First-principles data

- AuLa₃S₆(110) [P1̄], 10.7 Å film: PBEsol+D3 calculated smallest direct gap 0.617 eV
- Fe₃RuTi₄ [P4/mmm]: GGA-PBEsol lowest optical phonon at the zone centre (negative if imaginary) 86.10 cm⁻¹
- Se₈TiZr₃ [P3̄m1]: PET-MAD-S 1.6 (machine-learned potential) (remark: doubtful: it includes the strain energy of another functional's geometry) formation energy -1.49 eV per atom
- CrRuTa₆ [I4/mmm]: r²SCAN-L calculated band gap 0.00 eV
- Ba₂GeLa₂Si₃ [Cm]: HSE density of states within about 0.4 eV of the Fermi level 0.551 states/eV per atom, energy of mixing from BaLaSi2 and BaLaGe2 in the Cmcm structure 3.682 meV/atom
- Al₂AsIn₂P₃ [Fmm2], Sn_As defect, 1 in 4: r²SCAN+rVV10 (remark: doubtful: it includes the strain energy of another functional's geometry) substitution energy 2.36 eV
- TaNbC2 [R3m]: GGA-PBEsol formation energy -0.66 eV per atom
- InLaNi₂ [R3̄m]: r²SCAN formation energy -0.39 eV per atom
- M'-O₄TaY [P2/c]: N12 calculated widest gap near the Fermi level 4.127 eV, calculated gap between filled and empty levels 4.127 eV [experiment: optical gap 5.1 eV (at an unstated temperature, from absorption and luminescence, on a powder)]
- MgN₂Ti [Pnma]: r²SCAN formation energy -1.58 eV per atom
- Sr2FeAuO6 [R-3]: GGA-PBEsol (remark: not the ground state) net magnetic moment 0.36 μB per atom
- GeNi₃Pd₂Si₃ [Amm2], neutral Si_Pd defect, 36-atom cell: HISS density of states within about 0.4 eV of the Fermi level 0.257 states/eV per atom
- Sr3Al2Sn4 [C2/m], (010) surface, 4.5 Å film: GGA-PBEsol density of states within about 0.2 eV of the Fermi level 0.671 states/eV per atom
- Al₅Au₅Sr₂ [Pmmm], Hg_Al defect (next to 3 Al and 5 Au), 1 in 10: r²SCAN density of states within about 0.4 eV of the Fermi level 0.363 states/eV per atom
- Hf₂Ni₁₂Si₇ [P3̄]: HSE density of states within about 0.4 eV of the Fermi level 0.348 states/eV per atom
- MgScZr [P4/nmm], (100) surface, 8.0 Å film: HSE (remark: doubtful: it includes the strain energy of another functional's geometry) surface energy 1.38 J/m²
- F₆RaW(112̄0) [R3̄m], 3.8 Å film: GGA-PBEsol work function 3.27 eV
- Ba2Pd4AuGe3 [P-4m2]: HISS density of states within about 0.4 eV of the Fermi level 0.388 states/eV per atom
- Al₃As₄Ca₄GaO₄ [Cm]: r²SCAN calculated band gap 2.13 eV
- CScSeY(112̄0) [P6₃mc], 7.2 Å film: GGA-PBEsol ionization potential 3.82 eV
- AlN₇Sc₅Y [Cm], neutral Va_N defect (site 1 of 7), 28-atom cell: r²SCAN mean outward shift of the defect site's first shell of neighbours 0.079 Å, largest shift of a host atom 0.090 Å
- Ba₂O₆SnZr [P4/mmm], neutral Va_Ba defect, 30-atom cell: r²SCAN net spin moment of the cell 2 μB, largest spin moment on one atom 0.156 μB
- NiSi₂Y₆ [P6̄2m]: GGA-PBEsol volume 23.6 Å³ per atom
- Ge₂NbTiZr [Cmmm]: LDA (remark: doubtful: it includes the strain energy of another functional's geometry) formation energy -0.73 eV per atom
- Ni5Si2 [Cccm], (010) surface, 11.0 Å film: HSE density of states within about 0.2 eV of the Fermi level 0.370 states/eV per atom
- AlBaPdZn(112̄0) [R3m], 10.9 Å film: TASK calculated band gap 0.00 eV
- Ga₄IrRh₂Sr [R3̄m], neutral Ir_Ga defect (13-fold site), 32-atom cell: r²SCAN+D3(BJ)+SOC density of states within about 0.4 eV of the Fermi level 0.493 states/eV per atom
- Al₃NbRh₂, (110) film, about 8 Å thick (on the ordered crystal's own axes), with Ti for the outermost Al: GGA-PBEsol density of states within about 0.2 eV of the Fermi level 0.745 states/eV per atom
- CuMo₇N₈ [P3m1], close pair: r²SCAN+SOC (remark: doubtful: it includes the strain energy of another functional's geometry) interaction energy of the pair (negative for attraction) -0.386 eV
- CdPb₂SnTe₄ [P4mm], neutral Sn_Pb defect (site 2 of 2), 32-atom cell: r²SCAN density of states within about 0.4 eV of the Fermi level 0.110 states/eV per atom
- CuHfP₂ [P4/nmm]: r²SCAN density of states within about 0.4 eV of the Fermi level 0.255 states/eV per atom
- AsO₄Y [P6₂22]: r²SCAN mean electron effective mass 0.65 electron masses